Calculated properties

r2SCAN+rVV10 predicts that Mg5Bi4Y15AsSe15 (space group Pmm2) has a net magnetic moment of 0.0 μB per atom. r²SCAN gives FeCoNi6 (space group Fm-3m) a net magnetic moment of 1.2 μB per atom. B3LYP gives GeO2 (space group Pn-3m) a static dielectric constant of 27. Experimentally, GeO2 (phase not stated) has a static permittivity of 7.44 (in the basal plane, 298 K, infrared). HSE predicts that SnHfO3 (space group R-3) has a calculated least direct gap of 4.40 eV. r²SCAN predicts that WAl6O12 (0001) (space group R-3) has a surface energy of 0.1 J/m². HSE gives cubic perovskite TaKO3 (temperature: 300) a lattice thermal conductivity in its best direction at 300 K by the Boltzmann equation in HSE06 of 6.43 W/(m K), a mean lattice thermal conductivity with one isotope of each element at 300 K by the Boltzmann equation in HSE06 of 6.46 W/(m K), a share of the heat-carrying phonons' scattering that is by four-phonon collisions at 300 K by the Boltzmann equation in HSE06 of 30.8 %, a free path beyond which half of the heat is carried at 300 K by the Boltzmann equation in HSE06 of 3.3 nm, a lattice thermal conductivity along a at 300 K by the Boltzmann equation in HSE06 of 6.43 W/(m K) and a lattice thermal conductivity along b at 300 K by the Boltzmann equation in HSE06 of 6.43 W/(m K). As measured, TaKO3 (Pm-3m) has a thermal conductivity of 13.1 W/(m K) (300 K). HSE gives TaAgO3 (space group R-3) a calculated band gap of 3.9 eV. r²SCAN predicts that Nb3MgO8 (space group P1) (remark: the magnetic order is undecided) has a largest atomic moment of 0.32 μB, a magnetisation of 0.09 T and a lead of parallel spins over the best other order of 12 meV per magnetic atom. G0W0@PBEsol gives Sc2PS (space group R-3m) (start: PBEsol) a lifetime of electrons at 2 eV by G0W0 from PBEsol of 4.0 fs, an inelastic mean free path of electrons at 2 eV by G0W0 from PBEsol of 1.2 nm, a lifetime of holes at 2 eV by G0W0 from PBEsol of 16.1 fs, an inelastic mean free path of holes at 2 eV by G0W0 from PBEsol of 6.0 nm and an inelastic mean free path of electrons at 5 eV by G0W0 from PBEsol of 0.7 nm. r2SCAN+rVV10 gives ordered K0.5Li0.5C (space group Pnma) a formation energy of 0.0 eV per atom. r2SCAN+U predicts that CrIO6Se (10-11) (space group P3) (remark: may be polar) has a surface energy of 0.7 J/m². r2SCAN+rVV10 predicts that Mo3Hg8O13 (space group P2/c) has a volume of 17 Å³ per atom. r²SCAN predicts that Ga8CoZr2 (space group P4/mmm) has a density of 7.41 g/cm³, an energy above competing phases of 9 meV/atom, a cohesive energy of 3.97 eV/atom and a states at Fermi level of 0.36 per eV per atom. Boltzmann equation in PET-MAD, on a structure that the potential relaxed and DFT didn't predicts that ScNaS2 (space group P-3m1) (temperature: 300, grain: 20) has a mean lattice thermal conductivity at 300 K by the Boltzmann equation in a learned potential of 6.32 W/(m K), a lattice thermal conductivity in its best direction at 300 K by the Boltzmann equation in a learned potential of 8.07 W/(m K), a lattice thermal conductivity in its worst direction at 300 K by the Boltzmann equation in a learned potential of 2.82 W/(m K), a ratio of the best direction's lattice thermal conductivity to the worst's at 300 K by the Boltzmann equation in a learned potential of 2.87, a mean lattice thermal conductivity with one isotope of each element at 300 K by the Boltzmann equation in a learned potential of 6.35 W/(m K) and a mean width of the phonons, as a share of their frequency, at 300 K by the Boltzmann equation in a learned potential of 1.60 %. r²SCAN gives SnMgO2F2 (space group Pca21) a volume of 12 Å³ per atom. HSE gives ZrNF (space group P21/c) a calculated band gap of 3.3 eV. r2SCAN+rVV10 gives the (011) surface of Pt4Zn3Ga (space group Pmmm) a work function of 5.1 eV. r2SCAN+rVV10 gives La2K3AsS2 (space group R-3m) a net magnetic moment of 0.0 μB per atom. r²SCAN gives BeZr2B3 (space group P6/mmm) (spin-orbit: if heavy) a phonon-limited resistivity at 300 K along the best direction in r2SCAN, with any correction for spin-orbit coupling of 10.20 μΩ cm, a ratio of the highest to the lowest resistivity by direction in r2SCAN, with any correction for spin-orbit coupling of 1.46, a phonon-limited resistivity at 77 K by Ziman's formula in r2SCAN, with any correction for spin-orbit coupling of 0.67 μΩ cm, a rise of the phonon-limited resistivity with temperature at 300 K of 0.495 % per K, a Drude lifetime of the electrons at 300 K in r2SCAN, with any correction for spin-orbit coupling of 18.5 fs and a plasma energy in r2SCAN, with any correction for spin-orbit coupling of 4.81 eV. r2SCAN+rVV10 predicts that VAlAs2O6 (space group R3) (remark: the magnetic order is undecided) has a largest atomic moment of 1.49 μB, a magnetisation of 0.18 T and a lead of parallel spins over the best other order of -5 meV per magnetic atom. r²SCAN predicts that Ba4AlTaO8 (space group P21/c) has a volume of 17 Å³ per atom. r2SCAN+D4 predicts that Ta2C (space group R-3m) has a net magnetic moment of 0.0 μB per atom. r²SCAN gives BeCo3Si4 (space group C2/m) a logarithmic mean energy of the phonons that couple of 26.4 meV, a London penetration depth without defects in r2SCAN of 58 nm, a coherence length without defects in r2SCAN of 175 nm, a spread of the superconducting gap over the Fermi surface in r2SCAN of 56 % and a product of λ and the phonons' mean square energy in r2SCAN of 532 meV². Meep, on r2SCAN gives Bi6CaS4 (space group P-3m1) (gap: HSE06, wavelength: 365, period: 100, width: 30, height: 150) a wire-grid extinction ratio at 365 nm of 48.3 dB and a wire-grid transmittance at 365 nm of 60 %.